Calculated properties

1. LiCuScF6 (P42nm): r²SCAN energy above the hull (EAH) 30 meV per atom, cohesive energy 4.82 eV per atom, volumetric mass density 3.70 g cm⁻³
2. palladium(III) oxide (Cmmm): r²SCAN elastic shear modulus 48.1 GPa, modulus of elasticity 133 GPa, ν 0.39, volumetric mass density 7.62 g cm⁻³, K 194 GPa, Ranganathan–Ostoja-Starzewski anisotropy index 2.3
3. VNiP (Pnma): r²SCAN V 3d orbital occupancy per atom 4.1, centre of gravity of the occupied V 3d states with respect to the Fermi energy -2.23 eV, Ni 3d orbital occupancy per atom 8.8, centre of gravity of the occupied Ni 3d states with respect to the Fermi energy -2.92 eV, P 3p orbital occupancy per atom 3.9, centre of gravity of the occupied P 3p states with respect to the Fermi energy -5.64 eV
4. C10H12N2O7 (P1): HSE06 computed E_g^dir 4.44 eV, computed band gap with SOC 4.33 eV
5. SrMg9Ga3 (C2/m): r²SCAN plasma frequency 5.02 eV, v_F,rms 7.67 ×10⁵ m/s, interconnect figure of merit ρλ 16.3 ×10⁻¹⁶ Ω m², minimum plasma frequency 4.26 eV, maximum plasma frequency 6.16 eV, ρ × λ (best axis) 12.3 ×10⁻¹⁶ Ω m²
6. K5O2Cl (I4/mcm): r2SCAN with spin–orbit coupling magnitude of the valence-band spin splitting 0.00 meV, linear-in-k valence-band spin-splitting parameter 0.00 eV Å, spin splitting of the conduction band 0.00 meV, CB spin-splitting coefficient α 0.00 eV Å
7. CoInPaS3 (Cmcm): r²SCAN computed insulating-spin bandgap 1.49 eV
8. MoPd4Pt5 (P4/mmm): r²SCAN real permittivity ε′ at 633 nm -21, ε_2 at 633 nm 23
9. CuSbS2 (C2/c): r2SCAN+rVV10 energy above the hull (EAH) 158 meV per atom, cohesive energy 3.44 eV per atom, volumetric mass density 4.05 g cm⁻³, ΔE_f with SOC -0.166 eV per atom; vs experimental value: CuSbS2 (Pnma): formation enthalpy -127 kJ/mol (at 298 K, by electromotive force measurements); CuSbS2 (orthorhombic, Pnma): density 4.98 g/cm³
10. ZnNiPtO4 (Imma): r2SCAN+U shifted to the HSE06 gap computed offset of the absorption onset above the band gap 0.95 eV, photon energy hν at the 10 per micron onset of direct absorption 3.90 eV, α_dir(589 nm) 0.00 per μm, theoretical maximum power conversion efficiency of a 0.5 μm thick solar cell from direct absorption 2.7 %
11. ScCrI6 (P-31m): r2SCAN+U+rVV10 energy above the hull (EAH) 40 meV per atom, volumetric mass density 4.77 g cm⁻³, ΔE_f with SOC -0.947 eV per atom
12. Sr2Ag4Zn3 (Fmmm): r²SCAN ρλ along the worst axis 16.3 ×10⁻¹⁶ Ω m²